{"compound": "hafnium silicate", "space_group": "F-43m", "method": "PBEsol", "length of lattice vector a [Å]": 8.206}
{"compound": "NaScZn4N4", "space_group": "P2/m", "method": "PBEsol", "length of lattice vector a [Å]": 5.774, "b-axis lattice constant [Å]": 3.343, "unit-cell parameter c [Å]": 5.821}
{"compound": "PZT 50/50", "space_group": "Amm2", "method": "PBEsol", "length of lattice vector a [Å]": 7.928, "b-axis lattice constant [Å]": 5.769, "unit-cell parameter c [Å]": 5.942}
{"compound": "YInN2", "space_group": "P4/mmm", "method": "PBEsol", "length of lattice vector a [Å]": 3.372, "unit-cell parameter c [Å]": 4.770}
{"compound": "Ti2SeS", "space_group": "Imm2", "system": "Nb substituting for Ti (Nb_{Ti}), 1 in 16", "method": "PBE", "length of lattice vector a [Å]": 3.350, "b-axis lattice constant [Å]": 6.629, "unit-cell parameter c [Å]": 5.805, "average distance from the dopant site to its 6 nearest neighbors [Å]": 2.572, "change in average atomic volume [%]": 0.281}
{"compound": "Ge2PBr", "space_group": "Pmn2_1", "method": "rev-vdW-DF2", "length of lattice vector a [Å]": 3.766, "b-axis lattice constant [Å]": 11.00, "unit-cell parameter c [Å]": 4.523, "crystallographic density Dx [g/cm3]": 4.539, "mean nearest-neighbor separation [Å]": 2.501, "average layer-to-layer distance [Å]": 11.00}
{"compound": "CsCl-type ScCu", "expt.": "a = 3.257 Å (experimental lattice constant quoted from earlier work)", "method": "PBE", "length of lattice vector a [Å]": 3.262}
{"compound": "Cs2CdHgF6", "space_group": "Fm-3m", "method": "PBE", "length of lattice vector a [Å]": 9.217}
{"compound": "barium hydride chloride", "system": "thin film exposing the (100) face, about 9 Å thick", "method": "PBEsol", "length of lattice vector a [Å]": 4.349, "b-axis lattice constant [Å]": 7.089, "vertical height h between the lowest and highest atoms [Å]": 6.548}
{"compound": "Sr2HfTiO6", "space_group": "P4/mbm", "method": "PBEsol", "length of lattice vector a [Å]": 5.601, "unit-cell parameter c [Å]": 8.026, "crystallographic density Dx [g/cm3]": 6.562, "mean nearest-neighbor separation [Å]": 2.108, "average distance from Ti to its 6 nearest neighbors [Å]": 1.968}
{"compound": "NbMnN", "space_group": "I4_1md", "method": "PBE", "length of lattice vector a [Å]": 4.215, "unit-cell parameter c [Å]": 7.892, "crystallographic density Dx [g/cm3]": 7.667, "mean nearest-neighbor separation [Å]": 2.079, "closest atom–atom distance [Å]": 2.062}
{"compound": "Mo4Te3S5", "space_group": "P1", "method": "r2SCAN+D3(BJ)", "length of lattice vector a [Å]": 3.299, "b-axis lattice constant [Å]": 5.663, "unit-cell parameter c [Å]": 13.60}
{"compound": "InGaS2", "space_group": "R3m", "system": "Sn substituting for Ga (Sn_{Ga}), 1 in 7", "method": "PBE+D3(BJ)", "length of lattice vector a [Å]": 3.776, "unit-cell parameter c [Å]": 23.61, "average distance from the dopant site to its 4 nearest neighbors [Å]": 2.691, "change in average atomic volume [%]": 2.636}
{"compound": "NbNi3", "space_group": "Pmmn", "expt.": "a = 4.26, b = 5.116, c = 4.565 Å (diffraction, on the paper's own axes)", "method": "PBEsol", "length of lattice vector a [Å]": 4.195, "b-axis lattice constant [Å]": 5.046, "unit-cell parameter c [Å]": 4.495, "crystallographic density Dx [g/cm3]": 9.388, "mean nearest-neighbor separation [Å]": 2.498, "closest atom–atom distance [Å]": 2.488}
{"compound": "HfTiO4", "space_group": "Pc", "expt.": "HfTiO4 (Pbcn): density 7.21 g/cm³", "method": "PBE", "length of lattice vector a [Å]": 4.983, "b-axis lattice constant [Å]": 4.995, "unit-cell parameter c [Å]": 5.383, "crystallographic density Dx [g/cm3]": 7.245, "mean nearest-neighbor separation [Å]": 1.923, "∠(a, c) of the conventional cell [°]": 96.56}
{"compound": "Sb4Se3Te3", "space_group": "Pm", "system": "Si substituting for Sb (site 5 of 8), 1 in 16", "method": "PBE+D3(BJ)", "length of lattice vector a [Å]": 11.47, "b-axis lattice constant [Å]": 4.076, "unit-cell parameter c [Å]": 12.34, "average distance from the dopant site to its 6 nearest neighbors [Å]": 2.829, "change in average atomic volume [%]": -1.415}
{"compound": "GeSi3C3Sn", "space_group": "Cm", "method": "PBE", "length of lattice vector a [Å]": 11.12, "b-axis lattice constant [Å]": 3.343, "unit-cell parameter c [Å]": 6.119, "∠(a, c) of the conventional cell [°]": 99.22}
{"compound": "Zr2Ti2Si3Ge", "space_group": "P1", "system": "Sb substituting for Si (Sb_{Si}) (site 2 of 3), 1 in 12", "method": "PBEsol", "length of lattice vector a [Å]": 3.711, "b-axis lattice constant [Å]": 5.192, "unit-cell parameter c [Å]": 7.315, "average distance from the dopant site to its 9 nearest neighbors [Å]": 2.799, "change in average atomic volume [%]": 1.935}
{"compound": "hexagonal tungsten disilicide", "system": "In substituting for Si (In_{Si}), 1 in 18", "method": "PBE", "length of lattice vector a [Å]": 4.672, "unit-cell parameter c [Å]": 6.654, "average distance from the dopant site to its 10 nearest neighbors [Å]": 2.730, "change in average atomic volume [%]": 2.624}
{"compound": "Al", "space_group": "Fm-3m", "expt.": "a = 4.04 Å, density 2.7 g/cm³ (fcc)", "method": "PBE", "length of lattice vector a [Å]": 4.040, "crystallographic density Dx [g/cm3]": 2.718, "mean nearest-neighbor separation [Å]": 2.857, "closest atom–atom distance [Å]": 2.857}
{"compound": "Mg3O2Se", "space_group": "P-3m1", "system": "N substituting for O, 1 in 8", "method": "PBE", "length of lattice vector a [Å]": 3.258, "unit-cell parameter c [Å]": 8.426, "average distance from the dopant site to its 6 nearest neighbors [Å]": 2.160, "change in average atomic volume [%]": -1.091}
{"compound": "rock-salt calcium sulfide", "expt.": "a = 5.67 Å (rocksalt, 298 K), density 2.61 g/cm³", "method": "PBEsol", "length of lattice vector a [Å]": 5.639, "crystallographic density Dx [g/cm3]": 2.672, "mean nearest-neighbor separation [Å]": 2.819, "closest atom–atom distance [Å]": 2.819}
{"compound": "TiSSe", "space_group": "P3m1", "method": "PBE+D3(BJ)", "length of lattice vector a [Å]": 3.415, "unit-cell parameter c [Å]": 5.739}
{"compound": "Sb2Te3", "space_group": "Pnma", "expt.": "Sb2Te3 (R-3m): density 6.5 g/cm³ (300 K)", "method": "PBE+D3(BJ)", "length of lattice vector a [Å]": 12.45, "b-axis lattice constant [Å]": 4.209, "unit-cell parameter c [Å]": 12.00, "crystallographic density Dx [g/cm3]": 6.617, "mean nearest-neighbor separation [Å]": 2.902, "average layer-to-layer distance [Å]": 6.225}
{"compound": "Hf2AuCuSi4", "space_group": "P-4m2", "system": "Mn substituting for Cu (Mn_{Cu}), 1 in 4", "method": "PBEsol", "length of lattice vector a [Å]": 3.718, "unit-cell parameter c [Å]": 9.027, "average distance from the dopant site to its 8 nearest neighbors [Å]": 2.595, "change in average atomic volume [%]": 0.258}
{"compound": "Cd2ZnSeTe2", "space_group": "P3m1", "method": "PBEsol", "length of lattice vector a [Å]": 4.377, "unit-cell parameter c [Å]": 21.57, "crystallographic density Dx [g/cm3]": 5.794, "mean nearest-neighbor separation [Å]": 2.639, "average distance from Zn to its 4 nearest neighbors [Å]": 2.603}
{"compound": "BaN2", "space_group": "C2/c", "system": "Zr substituting for Ba, 25% Zr", "method": "r²SCAN", "length of lattice vector a [Å]": 6.835, "b-axis lattice constant [Å]": 4.367, "unit-cell parameter c [Å]": 6.692, "average distance from the dopant site to its 10 nearest neighbors [Å]": 2.553, "change in average atomic volume [%]": -12.75}
{"compound": "TaMoS2Se2", "space_group": "P-6m2", "system": "Nb substituting for Ta, 1 in 4", "method": "r2SCAN+D3(BJ)", "length of lattice vector a [Å]": 3.316, "unit-cell parameter c [Å]": 12.56, "average distance from the dopant site to its 6 nearest neighbors [Å]": 2.468, "change in average atomic volume [%]": 0.021}
{"compound": "Cu2InAlO4", "space_group": "Pnnm", "method": "PBE", "length of lattice vector a [Å]": 5.476, "b-axis lattice constant [Å]": 11.49, "unit-cell parameter c [Å]": 3.099, "crystallographic density Dx [g/cm3]": 5.669, "mean nearest-neighbor separation [Å]": 1.910, "average distance from In to its 6 nearest neighbors [Å]": 2.183}
{"compound": "InAlO3", "space_group": "R3m", "method": "PBE", "length of lattice vector a [Å]": 3.276, "unit-cell parameter c [Å]": 18.14}
{"compound": "Zr2TiNiSi4", "space_group": "Pm", "system": "Ga substituting for Si (Ga_{Si}) (10-fold site), 6.25% Ga", "method": "PBEsol", "length of lattice vector a [Å]": 5.076, "b-axis lattice constant [Å]": 3.691, "unit-cell parameter c [Å]": 6.805, "average distance from the dopant site to its 10 nearest neighbors [Å]": 2.647, "change in average atomic volume [%]": 0.528}
{"compound": "BaH2GeO4", "space_group": "I-42d", "method": "r²SCAN", "length of lattice vector a [Å]": 7.588, "unit-cell parameter c [Å]": 7.055, "crystallographic density Dx [g/cm3]": 4.513, "mean nearest-neighbor separation [Å]": 1.473, "average distance from Ba to its 8 nearest neighbors [Å]": 2.800}